DFT results

When L21 Ni2CuSn is calculated with PBEsol, the volume is 12.8 A^3/atom. As measured, it has a volume of 13.05 Å³/atom (diffraction). We ran PET-OMat-S (machine-learned potential) on 15R-zinc sulfide (R3m) (relaxed from R3m polymorph 2) and found that its volume is 20.2 A^3/atom. Measurements on it find a volume of 19.85 Å³/atom (15-layer polytype, diffraction). When alpha-Sn (Fd-3m) is calculated with PET-OMat-S (machine-learned potential), the volume is 36.8 A^3/atom. Experiment gives it a volume of 34.19 Å³/atom (diffraction). We ran r²SCAN on In3AlB2N6 (Cm) (at 2.5 GPa) and found that its volume is 11.0 A^3/atom.